First-principles data

1. AlFe₂B₂ MAB phase: LDA net magnetization 0.41 μB/atom [lab value: saturation moment per atom 0.5 μB (orthorhombic AlFe2B2 type, powder, SQUID magnetometry)]